According to WC, ordered Mg0.5Hg0.5Se [P-4m2, no. 115] ((001) biaxial strain, ε = +3.6%) has an average volume per atom of 28 Å3/atom. According to DFT-HSE06, B19 MoIr [Pmma] (+2% biaxial strain in the (001) plane) (remark: doubtful: differences from other cells or methods may come from unequal k-meshes, smearings or other settings; without LO-TO splitting) has a highest Γ-point phonon frequency of 219 cm-1. At the DFT-PBEsol level, ordered In0.5Ga2.5BSb4 [R3m, no. 160] (uniaxial [11-20] strain of -1%) shows an average volume per atom of 26 Å3/atom. According to DFT-HSE06, Cs2ZnCl4 [I4/mmm, no. 139] has a softest optical mode frequency at q = 0 (negative if unstable) of -70.45 cm-1. At the r2SCANh+SOC level, Ag2HgSiTe2Se2 [Pc] shows an average volume per atom of 28 Å3/atom. According to DFT (LDA), ordered AlP0.5As0.25Sb0.25 [P3m1, no. 156] has an electron effective mass of 0.35 m₀. At the DFT-PBEsol level, Sc2ZrPdPt2 [C2/c] (+1% biaxial strain in the (001) plane) shows an electronic density of states near the Fermi level (within about 0.4 eV) of 0.524 states/eV per atom, an elastic strain energy of 2.780 meV atom⁻¹ and a half-trace of the in-plane stress tensor (compression negative) of 2.436 GPa. According to PET-OMat-S (machine-learned potential), MgCo3Al2 [P4/mmm, no. 123] has a G_VRH of 94.97 GPa, a Young's modulus E in the Hill approximation of 232.1 GPa, an elastic tensor component C11 of 243.3 GPa, an elastic tensor component C12 of 94.14 GPa, an elastic tensor component C13 of 88.76 GPa and an elastic tensor component C33 of 222.1 GPa. At the DFT-PBEsol level, Ba2CuAgCd2S5 [Cm, no. 8] (remark: doubtful) shows a direction-averaged optical dielectric constant of 7.395 and a polarization-averaged long-wavelength refractive index of 2.719. At the DFT-r2SCAN level, ordered Hg0.25Cd0.75S0.25Te0.75 [Amm2, no. 38] shows a formation energy per atom of -0.5 eV per atom. According to WC, rock-salt SrS [Fm-3m] (-0.8% uniaxial strain along [111]) has a theoretical band gap of 2.3 eV. Measurements on unstrained SrS (Fm-3m) find a band gap of 4.1 eV. At the rVV10 level, ordered SnSSe0.5Te0.5 [P3m1, no. 156] (constrained to the Zr2S2SeTe lattice) shows a theoretical band gap of 0.0 eV.